## Al1 N2 O6 P3 in C2, No. 5
r2SCAN+rVV10 results
bulk modulus: 31 GPa

## La4 O9 Ti2 in P2/c, No. 13
r2SCAN+U results
bulk modulus: 125 GPa

## Cr1 Cu1 La2 O6 in P-1, No. 2
r2SCAN+U results
bulk modulus: 156 GPa

## B1 N1 O4 in P21/c, No. 14
r2SCAN+rVV10 results
bulk modulus: 15 GPa

## Lu2Fe4GeSiC2 in Cm
r2SCAN results
bulk modulus: 127 GPa

## La1 Mn4 Sb12 in Im-3, No. 204
r2SCAN results
bulk modulus: 47 GPa

## vanadium dioxide (VO2) in P4/mnc, No. 128
r2SCAN+U results
bulk modulus: 165 GPa
measured: VO2 (monoclinic M1, P21/c): bulk modulus 213 GPa (300 K, high-pressure powder XRD)

## molybdenum(III) oxide (Mo2O3) in R-3c, No. 167
r2SCAN results
bulk modulus: 294 GPa